Calculated properties

Crystal; Symmetry; experiment; Theory; Remark; Result
hcp Mg; -; shear modulus = 16.5 GPa (298 K), Young's modulus = 45 GPa (hexagonal), Poisson's ratio = 0.291 (293 K, isotropic aggregate), C11 = 59.5 GPa (hexagonal, single crystal, 298 K), C12 = 26.2 GPa (experimental value quoted from the AIP Handbook), C13 = 21.7 GPa (experimental value quoted from the AIP Handbook); DFT-PBEsol; -; "isotropic shear modulus 19.1 GPa; isotropic Young's modulus 49.0 GPa; aggregate Poisson's ratio 0.283; elastic stiffness constant C11 63.5 GPa; elastic stiffness constant C12 28.5 GPa; elastic stiffness constant C13 21.7 GPa"
MgNi3C; No. 221; Debye temperature = 280 K (cubic anti-perovskite); DFT (LDA); -; "longitudinal elastic wave velocity 6.60 km s⁻¹; shear wave velocity 3.07 km s⁻¹; θD 455 K"
1T-VCl2; -; -; revPBE; it relaxed far from the starting structure; spin moment at the V site 2.40 Bohr magnetons
BaMn2As2; No. 139; -; r²SCANh; -; volume per atom 24 Å³/atom
defect chalcopyrite HgGa2S4; No. 82; volume = 22.21 Å³/atom (diffraction); DFT (r2SCAN); -; volume per atom 23 Å³/atom
α-Bi2O3; No. 14; volume = 16.47 Å³/atom (diffraction); vdW-DF3-opt2; -; volume per atom 17 Å³/atom
B1 AgBr; -; formation enthalpy = -23.99 kcal/mol, or -0.5202 eV/atom (298 K); BEEF-vdW; -; E_f -0.4 eV per atom
green phase BaYb2CuO5; -; -; r²SCAN+U; -; "spin moment at the Yb site 0.93 Bohr magnetons; spin moment at the Cu site 0.64 Bohr magnetons"